β-MoGe2, -3.6% [100] uniaxial strain, lateral dimensions fixed | r²SCAN (remark: without LO-TO splitting) | maximum zone-center phonon frequency (no LO-TO splitting): 272 cm-1
ZnTlAsSe (R3m) | optB88-vdW (remark: without LO-TO splitting) | maximum zone-center phonon frequency (no LO-TO splitting): 210 cm-1
ordered In0.6Al0.4As (R3m) | r²SCAN (remark: without LO-TO splitting) | maximum zone-center phonon frequency (no LO-TO splitting): 367 cm-1
intermetallic MgSc2Al (Fm-3m) | PBEsol (remark: without LO-TO splitting) | maximum zone-center phonon frequency (no LO-TO splitting): 285 cm-1
Cs2Al2N2S (C2/m) | PET-OMAD-S (machine-learned potential) (remark: without LO-TO splitting) | maximum zone-center phonon frequency (no LO-TO splitting): 697 cm-1
In3NAs2 (I-4m2) | PBEsol (remark: without LO-TO splitting) | maximum zone-center phonon frequency (no LO-TO splitting): 380 cm-1
intermetallic Sc3Pb (P6_3/mmc) | PBEsol (remark: without LO-TO splitting) | maximum zone-center phonon frequency (no LO-TO splitting): 239 cm-1
columbite TiO2, +2.4% [010] uniaxial strain, lateral dimensions fixed | PBEsol (remark: without LO-TO splitting) | maximum zone-center phonon frequency (no LO-TO splitting): 788 cm-1 [expt.: unstrained TiO2 (P42/mnm): highest zone-centre phonon = 828 cm⁻¹ (300 K, polarised Raman)]
Co3InN (cobalt indium nitride) (Pm-3m), with the lattice vectors of Co3PdN | r²SCAN (remark: without LO-TO splitting) | maximum zone-center phonon frequency (no LO-TO splitting): 575 cm-1
corderoite (Hg3S2Cl2) | PBEsol (remark: without LO-TO splitting) | maximum zone-center phonon frequency (no LO-TO splitting): 313 cm-1
Li2HgSiS3Se (Cm) | PBEsol (remark: without LO-TO splitting) | maximum zone-center phonon frequency (no LO-TO splitting): 519 cm-1
Ba2SrRuSe6 (barium strontium ruthenium selenide) (I4/m) | r²SCAN (remark: without LO-TO splitting) | maximum zone-center phonon frequency (no LO-TO splitting): 199 cm-1
KTaO3 (potassium tantalum oxide) (Pm-3m), +3.6% [001]/[110] shear strain | r²SCAN (remark: without LO-TO splitting) | maximum zone-center phonon frequency (no LO-TO splitting): 547 cm-1 [expt.: unstrained KTaO3 (cubic perovskite, Pm-3m): highest zone-centre phonon = 838 cm⁻¹ (232 K, infrared reflectance)]
AuIn2AsTe2 (I-4m2) | PBEsol (remark: without LO-TO splitting) | maximum zone-center phonon frequency (no LO-TO splitting): 203 cm-1
intermetallic Pd2AgZn (Fm-3m), P = 4 GPa | HISS (remark: without LO-TO splitting) | maximum zone-center phonon frequency (no LO-TO splitting): 207 cm-1
RbCsZn2P2 (P-3m1) | PBEsol (remark: without LO-TO splitting) | maximum zone-center phonon frequency (no LO-TO splitting): 317 cm-1